MnIrCoAl [F-43m]; SevenNet-0 (machine-learned potential); volume per atom 13 Å³ per atom
Ba2LaTaO6 [R-3], -1% biaxial strain in the (11-20) plane; SevenNet-l3i5 (machine-learned potential); volume per atom 16 Å³ per atom
TiAl5TaRe2 [Cm]; PET-OMat-S (machine-learned potential); volume per atom 15 Å³ per atom
C12H14N4O2 [P21/c], at 3 GPa; PET-OMat-S+D3(BJ) (machine-learned potential); volume per atom 8 Å³ per atom; vs experiment: C12H14N4O2 (P21/c) at ambient pressure: volume = 9.33 Å³/atom (288 K, diffraction)
Al5NAs2Sb2 [Cm]; r2SCAN; volume per atom 23 Å³ per atom
Hf3Ta2WN6 [P3m1], -1.5% uniaxial strain along [11-20]; r2SCAN; volume per atom 11 Å³ per atom
Ba2In2O5 [C2/m]; MACE-MPA-0 (machine-learned potential); volume per atom 18 Å³ per atom; vs experiment: Ba2In2O5 (Ima2): volume = 16.97 Å³/atom (diffraction)
AlBPSb [Pm], -2% biaxial strain in the (001) plane; PBEsol; volume per atom 19 Å³ per atom
Cs2AgRhF6 [Fm-3m]; LDA+U; volume per atom 16 Å³ per atom
ordered Mg0.25Zn0.75Pt [I4/mmm], -1.2% biaxial strain in the (100) plane; SOGGA; volume per atom 14 Å³ per atom
Zr2MnFeIr2Al2 [P-4m2]; rVV10; volume per atom 15 Å³ per atom
ordered Zr0.5Ti0.5SeHBr [R3m]; rev-vdW-DF2; volume per atom 18 Å³ per atom
Ni3GeS4 [Pmm2]; PBEsol; volume per atom 16 Å³ per atom
HfZr2Pt4Ge4 [Immm], at 6 GPa; PET-OMat-S (machine-learned potential); volume per atom 17 Å³ per atom
Pb3SnTi2O9 [Pm]; PBEsol; volume per atom 13 Å³ per atom
HfGe3O8 [Cc]; PET-MAD-S 1.6+D3(BJ) (machine-learned potential); volume per atom 10 Å³ per atom
Mo3Ni2AgAl15 [Cm]; EAM (force field) (remark: doubtful: it relaxed to a cell whose proportions differ from the given one's by over 8%); volume per atom 16 Å³ per atom
Ba2Ga3Al4Ge [P-4m2], +4.5% biaxial strain in the (001) plane; r2SCAN; volume per atom 24 Å³ per atom
MgBAsO5 [P3121]; PBEsol; volume per atom 10 Å³ per atom
CdNi2 [Pnma]; HSE12s (remark: doubtful: the cell isn't fully relaxed); volume per atom 15 Å³ per atom
Ag3P11 [Cm], -3% biaxial strain in the (001) plane; PET-OMat-S (machine-learned potential); volume per atom 20 Å³ per atom; vs experiment: unstrained Ag3P11 (Cm): volume = 20.31 Å³/atom (diffraction)
β-InSe, +1% uniaxial strain along [0001]; LDA; volume per atom 29 Å³ per atom
MnP2 [P6/mmm]; PET-OMat-S (machine-learned potential) (remark: not the ground state); volume per atom 14 Å³ per atom
LaLu5IrSe2 [Amm2]; PET-MAD-S 1.6 (machine-learned potential) (remark: doubtful: it relaxed to a cell whose proportions differ from the given one's by over 8%); volume per atom 24 Å³ per atom